Simulation summary

With DFT (r2SCAN), we obtain for 6H-silicon carbide (initially P63mc) a low-frequency dielectric constant of 10. Experiment gives it a static permittivity of 10.2 (α, 6H).
Calculations on bismuth antimonate (space group Cmc2_1) with DFT (PBEsol) yield a low-frequency dielectric constant of 48. In the lab, BiSbO4 (C2/c) shows a static permittivity of 19.3 (powder, microwave dielectric measurement).
Calculations on Sr2SiCN4 (space group C2/m) with DFT (PBEsol) yield a low-frequency dielectric constant of 9.
With DFT (PBEsol), we obtain for Ag2Rb5KBr4 (space group C2/m) a low-frequency dielectric constant of 6.
With DFT (PBEsol), we obtain for ReRb2CsO4 (space group I-4) a low-frequency dielectric constant of 9.
Calculations on BaGe4O9 (space group P321) with DFT (PBEsol) yield a low-frequency dielectric constant of 12.
Calculations on CaTiSeO6 (space group P312) with DFT (PBEsol) yield a low-frequency dielectric constant of 15.
With DFT (PBEsol), we obtain for Bi3O4I (space group P4/mmm) a low-frequency dielectric constant of 36.
With DFT (r2SCAN), we obtain for hafnium silicate (space group F-43m) a low-frequency dielectric constant of 4. Experimentally, HfSiO4 (I41/amd) has a static permittivity of 9.71 (powder, LCR meter at 1 MHz).
Calculations on CdYAsO (space group P4/nmm) with DFT (PBEsol) (remark: doubtful) yield a low-frequency dielectric constant of 31.
Calculations on LiCaSeF (space group P4/nmm) with DFT (PBEsol) yield a low-frequency dielectric constant of 12.
With DFT (PBEsol), we obtain for PtKO6I (space group P312) a low-frequency dielectric constant of 7.
With DFT (PBEsol), we obtain for Li2SiWO6 (space group R3) a low-frequency dielectric constant of 17.
Calculations on AlBN2 (space group P-4m2) (+3% biaxial strain in the (110) plane) with DFT (PBEsol) yield a low-frequency dielectric constant of 10.
Calculations on Mg2ZnS2Se (space group C2) with DFT (PBEsol) yield a low-frequency dielectric constant of 16.
Calculations on sodium chromate (space group R-3) ((0001) in-plane biaxial strain of -1%) with DFT (PBEsol) yield a low-frequency dielectric constant of 6.
With DFT (PBEsol), we obtain for Al2InYO6 (space group Cm) a low-frequency dielectric constant of 54.
Calculations on Al5GaInAs7 (space group R3m) with DFT (PBEsol) (remark: doubtful) yield a low-frequency dielectric constant of 13.
With DFT (PBEsol), we obtain for ZnNaP (space group P-6m2) (remark: doubtful) a low-frequency dielectric constant of 15.
With DFT (PBEsol), we obtain for Li2SiO3 (space group Cmc21) (+3.6% uniaxial strain along [010]) a low-frequency dielectric constant of 7. In the lab, unstrained Li2SiO3 (Cmc21) shows a static permittivity of 6.7 (1 kHz to 10 MHz).
Calculations on SnKP (space group P6_3mc) with DFT (PBEsol) (remark: doubtful) yield a low-frequency dielectric constant of 12.
Calculations on Ba2AuO2I (space group R-3m) with DFT (PBEsol) yield a low-frequency dielectric constant of 9.
Calculations on PtSrO3 (space group P6_322) with DFT (PBEsol) yield a low-frequency dielectric constant of 10.
Calculations on Sr3Al3Si2VO14 (space group P321) with DFT (PBEsol) yield a low-frequency dielectric constant of 35.